Q: What does MACE-MPA-0 (machine-learned potential) give for CoAg (R-3m) (at 9 GPa)?
A: The mean atomic volume is 13.8 Å^3/atom.

Q: What does PET-MAD-S 1.6 (machine-learned potential) give for Ga4N3As (P3m1) (+3% uniaxial strain along [1-100])?
A: The mean atomic volume is 13.9 Å^3/atom.

Task: estimate the PBE result for InGa2AlS6 (Cm, #8).
Answer: theoretical energy band gap 0.99 eV

Task: estimate the r2SCAN result for cubic strontium titanate (+1.5% (001) biaxial strain).
Answer: mean atomic volume 12.3 Å^3/atom
In the lab, unstrained SrTiO3 (Pm-3m) shows a volume of 11.91 Å³/atom (diffraction).

Q: What does PET-OMAD-S (machine-learned potential) give for GaB2P3 (I-4m2, #119) (remark: without LO-TO splitting)?
A: The maximum zone-center phonon frequency (no LO-TO splitting) is 721 cm^-1.

Q: What does PW91 give for a nanosheet of PdTaNbS6 (+2% equibiaxial in-plane strain)?
A: The theoretical energy band gap is 0.00 eV.

Q: What does RPBE+D3 give for Cu2TeSe (P-6m2) (-2% biaxial strain in the (0001) plane)?
A: The mean atomic volume is 18.8 Å^3/atom.

Q: What does Stillinger-Weber (force field) give for CdHgZn3Te5 (Cm, #8) (uniaxial strain ∥ [001]: +1%)?
A: The E_strain is 0.392 meV atom⁻¹ and the uniaxial stress (+ tensile, − compressive) is 0.416 GPa.

Task: estimate the PBEsol result for Cd3BN3 (P4/mmm, #123) (+2% [100] uniaxial strain, lateral dimensions fixed).
Answer: mean density of states in a window of roughly ±0.2 eV centred on E_F 0.083 states/eV per atom, E_strain 3.220 meV atom⁻¹ and uniaxial stress (+ tensile, − compressive) 3.854 GPa

Task: estimate the SCAN result for h-boron nitride (P6_3/mmc, #194) (-1.5% (0001) biaxial strain).
Answer: theoretical E_g (direct) 4.164 eV
As measured, BN (hexagonal (h-BN), P63/mmc) has a smallest direct gap of 6.45 eV (film, doped, 300 K, photocurrent excitation spectroscopy).

Task: estimate the HSEsol result for Hf4S7Se (Pm).
Answer: theoretical energy band gap 1.42 eV

Task: estimate the PBEsol result for KBr (Pm-3m).
Answer: theoretical E_g (direct) 4.256 eV
As measured, KBr (rock salt, Fm-3m) has a band gap of 7.4 eV (mostly low-temperature values).

Q: What does SevenNet-0 (machine-learned potential) give for NaThCuS3 (Cmcm, #63)?
A: The mean atomic volume is 22.9 Å^3/atom.

Task: estimate the PBE result for magnesium orthogermanate (P-3m1, #164) (uniaxial strain ∥ [11-20]: +1.6%).
Answer: harmonic average of the effective mass of holes over crystal directions 4.376 m_0, E_strain 0.943 meV atom⁻¹ and uniaxial stress (+ tensile, − compressive) 1.840 GPa

Q: What does PBEsol give for ordered SrBr1.5I0.5 (P-6m2, #187) (+2.25% (10-10) biaxial strain)?
A: The effective mass of electrons is 0.41 m_0.

Q: What does PET-MAD-S 1.6 (machine-learned potential) give for TiHfCN (Cm, #8)?
A: The bulk modulus is 229 GPa.

Q: What does PBE give for K2AgFeF6 (Fm-3m, #225) (remark: not the ground state)?
A: The theoretical energy band gap is 0.59 eV.

Q: What does PBE give for wurtzite mercury telluride (+2.4% (11-20) biaxial strain)?
A: The lowest optical-branch frequency at the BZ center (negative for an imaginary mode) is 20.91 cm^-1.

Task: estimate the PBE result for YSc2GaN4 (Cm, #8) (under 12 GPa).
Answer: harmonic average of the effective mass of holes over crystal directions 0.528 m_0

Q: What does LDA give for Al3B5N8 (P3m1) (remark: doubtful: it includes the strain energy of another functional's geometry)?
A: The enthalpy of formation is -1.01 eV atom⁻¹.

Q: What does HSE06@PBE give for scheelite-type hafnium silicate (I4_1/a, #88)?
A: The theoretical E_g (direct) is 7.027 eV.

Task: estimate the PET-OMat-S (machine-learned potential) result for linzhiite (iron disilicide) (uniaxial strain ∥ [100]: -0.75%).
Answer: lowest optical-branch frequency at the BZ center (negative for an imaginary mode) 213.0 cm^-1

Q: What does r2SCAN give for Ta3VSe10 (Amm2)?
A: The harmonic average of the effective mass of holes over crystal directions is 0.712 m_0.

Task: estimate the PBEsol result for rock-salt titanium carbide (+1.5% (001) biaxial strain).
Answer: mean atomic volume 10.1 Å^3/atom
When unstrained TiC (Fm-3m) is measured, the volume is 10.13 Å³/atom (diffraction).